IrCo₂Ni [P4/mmm], at 16 GPa by r2SCAN -> theoretical band gap 0.0 eV
Ag₃Pt [Pm3̄m], +1.5% biaxial strain in the (001) plane by PW91 -> theoretical band gap 0.0 eV
CaLi₂ [I4/mmm] by PBEsol -> density of states within about 0.2 eV of the Fermi level 0.797 states/eV per atom
Mg2CdZn3O6 [R3], +2.4% uniaxial strain along [0001], other dimensions held by PET-OMat-S (machine-learned potential) -> lowest optical phonon at the zone centre (negative if imaginary) 85.35 cm⁻¹
TaPBr, two-dimensional crystal by MACE-MPA-0 (machine-learned potential) -> lowest optical phonon at the zone centre (negative if imaginary) 112.3 cm⁻¹
Nb₆Fe₇ μ phase by PBE -> volume 14 Å³ per atom
RuNi3Ge2Si2 [Pm], -3% biaxial strain in the (001) plane, other dimensions held by PBEsol -> mean distance to the nearest neighbour 2.291 Å, shortest distance from Ge to its first shell of neighbours 2.304 Å, longest distance from Ge to its first shell of neighbours 2.624 Å
NdMn₂Si₂ [I4/mmm] by r2SCAN -> density of states within about 0.2 eV of the Fermi level 0.626 states/eV per atom, spin polarisation near the Fermi level -30.65 %, largest spin moment on one atom 2.669 μB [expt.: ordered moment 2.83 μB (for Nd, 1.6 K, neutron diffraction)]
FePt₃Ni₂ [P2/m] by PET-OMat-S (machine-learned potential) -> volume 13 Å³ per atom
Co₂Pt₅NiSi₈ [Cm], +2% uniaxial strain along [100], other dimensions held by PBEsol -> theoretical band gap 0.0 eV
Co₂Ni₃Si₁₀ [Immm], +1.5% shear strain between [100] and [001] by SevenNet-l3i5 (machine-learned potential) -> energy relative to the unstrained cell 0.175 meV/atom, shear stress 0.287 GPa
PbSn₄Se₅ [I4/mmm], -1.2% uniaxial strain along [100] by PET-OMAD-S (machine-learned potential) -> energy relative to the unstrained cell 0.388 meV/atom, uniaxial stress, positive in tension -0.407 GPa
ordered InSb₀.₈As₀.₂ [R3m] by SevenNet-l3i5 (machine-learned potential) -> bulk modulus 39 GPa
ordered MgS₀.₂₅Se₀.₅Te₀.₂₅ [P3m1] by PBE -> lowest optical phonon at the zone centre (negative if imaginary) 35.96 cm⁻¹, mean electronic relative permittivity 4.791, long-wavelength refractive index (mean over directions) 2.189
LuF₃ [P3̄c1], +3.6% uniaxial strain along [0001], other dimensions held by HSE06@PBE -> theoretical band gap 10.3 eV
ZrSn3Se8 [P-3m1] by rev-vdW-DF2 -> volume 27 Å³ per atom
MgSc₂Ga₂ [P4/mbm], +1.5% biaxial strain in the (001) plane by SCAN -> volume 20 Å³ per atom [expt.: unstrained MgSc2Ga2 (P4/mbm): volume 20.07 Å³/atom (293 K, diffraction)]
SnBi [I-4m2], +1.2% biaxial strain in the (100) plane by PBEsol -> volume 30 Å³ per atom
SnO₂ [P3₁21] by PBE -> volume 17 Å³ per atom [expt.: SnO2 (P42/mnm): volume 11.92 Å³/atom (diffraction)]
rock-salt LaSb [Fm3̄m] by RPBE -> density of states within about 0.2 eV of the Fermi level 0.116 states/eV per atom
La₄B₂N₅ [C2/m], -1.6% uniaxial strain along [100] by PBEsol -> volume 14 Å³ per atom
LiNbO3-type MgSiO₃ by r2SCAN (remark: without LO-TO splitting) -> highest zone-center phonon frequency 859 cm⁻¹ [expt.: MgSiO3 (R-3): highest zone-centre phonon 802 cm⁻¹ (powder, 293 K, Raman spectroscopy)]
LiO [P4₂/mmc] by PET-OMAD-S (machine-learned potential) -> volume 11 Å³ per atom [expt.: LiO (P63/mmc): volume 8.47 Å³/atom (diffraction)]
Y₃ScIn₂N₆ [Pmmm], +3% biaxial strain in the (001) plane by r2SCAN (remark: doubtful) -> energy relative to the unstrained cell 26.63 meV/atom
hexagonal-diamond Ge [P63/mmc], -1% uniaxial strain along [11-20] by GFN1-xTB (tight binding) -> lowest optical phonon at the zone centre (negative if imaginary) 48.41 cm⁻¹
Ti₂N₂S [Cmc2₁] by HSE06 -> theoretical band gap 2.2 eV
ordered MgSn₀.₅Si₀.₅O₃ [R3] by PBEsol -> density 4.835 g/cm³, mean distance to the nearest neighbour 1.881 Å, lattice constant a 5.042 Å, lattice constant c 13.64 Å, mean distance from the Sn site to its 6 nearest neighbours 2.070 Å
CuPt-ordered InP₀.₅As₀.₅ by HSEsol -> theoretical band gap 0.8 eV
cubic CaF₂, +2.4% biaxial strain in the (001) plane, other dimensions held by PBEsol -> lowest optical phonon at the zone centre (negative if imaginary) 217.5 cm⁻¹, mean electronic relative permittivity 2.285 [expt.: unstrained CaF2 (fluorite, Fm-3m): electronic permittivity 2.047 (80 K)]
TiMo [Cmmm], +2.4% shear strain between [100] and [010] by rSCAN -> density of states within about 0.2 eV of the Fermi level 1.105 states/eV per atom, mean Fermi velocity 4.657 10⁵ m/s, energy relative to the unstrained cell 1.370 meV/atom, shear stress 1.182 GPa
ordered Ta₀.₅Nb₀.₅P [Cm], at 3 GPa by PBE -> lattice constant a 11.83 Å, lattice constant b 3.322 Å, lattice constant c 6.662 Å, density 8.881 g/cm³, mean distance to the nearest neighbour 2.524 Å, shortest distance from Nb to its first shell of neighbours 2.522 Å
NaLiMn₃O₆ [C2] by PBEsol (remark: doubtful: the gap is so narrow that the bands may be inverted) -> hole mass (harmonic mean over directions) 5.288 m_e